First-principles data

| compound | symmetry | case | method | remark | result | lab value |
|---|---|---|---|---|---|---|
| Pb3HfTi2O9 | No. 8 | - | PBEsol | - | ρ 8.898 g/cm^3; mean nearest-neighbor separation 2.022 Å; cell parameter a 9.975 Å; b 5.612 Å; lattice constant c 6.935 Å; conventional unit cell angle β 91.34 deg | - |
| TaTe2 | No. 194 | - | LDA | - | volume per atom 25.1 Å³ per atom | TaTe2 (C2/m): volume 26.32 Å³/atom (diffraction) |
| A15 Cr3Si | - | - | PBEsol | - | enthalpy of formation -0.40 eV/atom | formation enthalpy -30 kcal/mol (298 K) |
| Mn2Ni4InGa | No. 166 | - | PET-OMat-S (machine-learned potential) | without LO-TO splitting | ω_max(Γ) 238 cm^-1 | - |
| NbMoTiVO8 | No. 8 | - | MACE-MPA-0 (machine-learned potential) | - | lowest optical phonon frequency at Γ (imaginary shown as negative) 90.27 cm^-1 | - |
| Ga3PAs2 | No. 36 | - | optB86b-vdW | doubtful: it includes the strain energy of another functional's geometry | enthalpy of formation -0.33 eV/atom | - |
| ScYTi2O6 | No. 155 | P = 4.5 GPa | r²SCAN | - | density of states N(E) averaged over approximately EF ± 0.2 eV 0.230 states/eV per atom; spin polarisation of the electronic states near the Fermi level 97.35 %; maximum local spin moment 0.792 μ_B | - |
| low quartz (SiO2) | - | (0001) in-plane biaxial strain of -0.5% | LDA | - | strain energy per atom 0.332 meV/atom; mean in-plane stress σ∥ (positive = tensile) -0.437 GPa | - |